monoclinic MgHgZn2TeSe3 (space group No. 8) was studied in DFT-PBEsol (remark: doubtful), where its mean electronic dielectric constant ε∞ equals 8.150 and its directionally averaged long-wavelength refractive index equals 2.855.

tetragonal Au2CuAgIn8 (space group No. 139) was studied in DFT-r2SCAN, where its atomic volume equals 23.0 Å³/atom.

rhombohedral ordered Sr0.5Ca0.5Te (space group No. 166) was studied in DFT-HSE06, where its calculated bandgap energy equals 2.39 eV.

Within DFT-PBEsol, tetragonal Ta3In (space group No. 123) (+1.2% (100) biaxial strain) is found to have an average DOS within approximately ±0.2 eV of the Fermi level of 0.560 states/eV per atom, a mean magnitude of the group velocity on the Fermi surface of 3.611 10⁵ m/s, an elastic strain energy of 3.547 meV/atom and a mean in-plane stress (negative in compression) of 2.632 GPa.

orthorhombic Pb2CuS3 (space group No. 71) was studied in DFT-r2SCAN, where its average DOS within approximately ±0.2 eV of the Fermi level equals 0.144 states/eV per atom.

rhombohedral B2PSb (space group No. 160) (ε_[11-20] = -1%, uniaxial) was studied in M06-SX, where its calculated bandgap energy equals 0.76 eV.

Within DFT-PBEsol, MgCdZnO3 (space group P-3m1) is found to have a ΔEf of -1.70 eV atom⁻¹.

Within SevenNet-l3i5 (machine-learned potential), tetragonal WCo4Al3 (space group No. 139) is found to have a lowest optical-branch frequency at the BZ center (negative for an imaginary mode) of 69.79 cm⁻¹.

LaIr2B2N (space group I4/mmm) was studied in DFT-PBEsol, where its atomic volume equals 12.6 Å³/atom.

tetragonal Cd6S3Se2Te (space group No. 115) was studied in Stillinger-Weber (force field), where its C44 equals 37.50 GPa, its νH equals 0.254, its polycrystalline longitudinal elastic wave velocity vl equals 4.259 km s⁻¹, its S-wave velocity of the polycrystalline material equals 2.447 km s⁻¹ and its Debye characteristic temperature from elastic data equals 269.2 K.

Within DFT-PBEsol, monoclinic GaAl3PAs3 (space group No. 8) (fixed GaAl3PSb3 cell) (remark: without LO-TO splitting) is found to have a highest-frequency Γ mode without LO–TO splitting of 326 cm⁻¹.

Within DFT-HSE06, trigonal CoNiCuAl2 (space group No. 156) is found to have an average DOS within approximately ±0.2 eV of the Fermi level of 0.372 states/eV per atom.

hexagonal CaAlAsO (space group No. 186) was studied in MS-PBEl, where its conduction-band effective mass equals 0.32 m0.

orthorhombic BaMg3O4 (space group No. 65) was studied in DFT-r2SCAN, where its orientationally averaged effective hole mass (harmonic average) equals 1.056 m0.

cubic Cu3PSe4 (space group No. 215) was studied in DFT-PBEsol, where its νH equals 0.356, its polycrystalline longitudinal elastic wave velocity vl equals 4.391 km s⁻¹, its S-wave velocity of the polycrystalline material equals 2.078 km s⁻¹ and its Debye characteristic temperature from elastic data equals 255.9 K.

Within DFT-HSE06, In3Ga5P8 (space group P3m1) is found to have a calculated bandgap energy of 1.50 eV.

tetragonal TaAsO5 (space group No. 129) (ε_[110] = -2.4%, uniaxial) was studied in r2SCAN+rVV10, where its elastic strain energy equals 3.610 meV/atom and its uniaxial stress (tension positive) equals -3.743 GPa.

Nb2WVC4 (space group P3m1) was studied in DFT-PBEsol, where its C33 equals 765.7 GPa, its C44 equals 84.78 GPa, its νH equals 0.305, its polycrystalline longitudinal elastic wave velocity vl equals 7.355 km s⁻¹, its S-wave velocity of the polycrystalline material equals 3.896 km s⁻¹ and its Debye characteristic temperature from elastic data equals 591.9 K.

Within PET-OMAD-S (machine-learned potential), tetragonal ordered In0.8Al0.2N (space group No. 119) is found to have a shear modulus (VRH average) of 58.08 GPa, a Young's modulus (Voigt–Reuss–Hill average) of 153.4 GPa, a C11 of 239.7 GPa, a C12 of 67.61 GPa, a C13 of 120.3 GPa and a C33 of 187.0 GPa.

Within DFT-PBEsol, rhombohedral CsNdO2 (space group No. 166) (under 8 GPa) is found to have a maximum local spin moment of 2.841 Bohr magnetons.

ZrTaSnS6 (space group P3m1) (on the lattice of ZrTaSnSe6) was studied in rVV10, where its average DOS within approximately ±0.2 eV of the Fermi level equals 0.363 states/eV per atom.

Within r2SCAN+rVV10, hexagonal ScSb (space group No. 194) (under 2 GPa) is found to have an average DOS within approximately ±0.2 eV of the Fermi level of 0.191 states/eV per atom and a mean magnitude of the group velocity on the Fermi surface of 5.147 10⁵ m/s.

Within DFT (LDA), monoclinic Ga2S2Te (space group No. 9) (ε_[100] = +3%, uniaxial) is found to have an elastic strain energy of 3.831 meV/atom and a uniaxial stress (tension positive) of 1.598 GPa.

In the lab, unstrained V2B3 (Cmcm) shows a volume of 8.41 Å³/atom (diffraction). V2B3 (space group Cmcm) (+2% uniaxial strain along [100]) was studied in DFT-HSE06, where its atomic volume equals 8.2 Å³/atom.

Within DFT-PBEsol, ScKTe2 (space group P-3m1) (on the lattice of ScAgTe2) (remark: doubtful) is found to have a mean electronic dielectric constant ε∞ of 10.61 and a directionally averaged long-wavelength refractive index of 3.257.

Within DFT-r2SCAN, MgAu5As (space group P4/mmm) is found to have a calculated bandgap energy of 0.00 eV.

Within SevenNet-0 (machine-learned potential), TaV7W2Cr2 (space group I4mm) is found to have an atomic volume of 13.8 Å³/atom.

Within DFT-PBEsol, hexagonal NbRuAl (space group No. 187) is found to have an atomic volume of 15.3 Å³/atom.

Within SevenNet-0 (machine-learned potential), triclinic NbW5 (space group No. 2) is found to have an atomic volume of 16.5 Å³/atom.

Within AK13, tetragonal ordered Mg0.75Zn0.25S (space group No. 121) (fixed Mg3ZnSe4 cell) is found to have a mean electronic dielectric constant ε∞ of 3.462, a directionally averaged long-wavelength refractive index of 1.861 and an optical birefringence (extraordinary minus ordinary) of 0.001.

Al4Sb3As (space group R-3m) was studied in DFT-HSE06, where its atomic volume equals 21.9 Å³/atom.

Within DFT-HSE06, tetragonal Pd5Cu (space group No. 123) is found to have an atomic volume of 14.5 Å³/atom.